* orthorhombic iron digermanide (Fmmm), -2% biaxial strain in the (110) plane: RPBE computed band gap 0.00 eV [experimental value: unstrained FeGe2 (I4/mcm): band gap 0 eV (metallic, no gap)]
* rhombohedral Si2O3H2 (R-3), +2.4% uniaxial strain along [0001]: r²SCAN+D3(BJ) computed band gap 6.95 eV
* hexagonal NbMoS4 (P-6m2), +0.75% uniaxial strain along [11-20]: PBE+D3(BJ) computed band gap 0.00 eV
* PtSeTe (P3m1), at 0.5 GPa: DFT (PBE) computed band gap 0.00 eV
* trigonal In2AlP3 (P3m1): HSE06@PBE computed band gap 1.87 eV
* CuPt-ordered Ga0.5Al0.5As: HSE06@PBE computed band gap 1.38 eV
* monoclinic AlB5P6 (Cm): TPSS computed band gap 1.03 eV
* orthorhombic chromium(VI) oxide (Ama2), +1.6% biaxial strain in the (010) plane: GW (G0W0 from PBEsol) computed band gap 4.03 eV [experimental value: unstrained CrO3 (Ama2): optical gap 2.0 eV]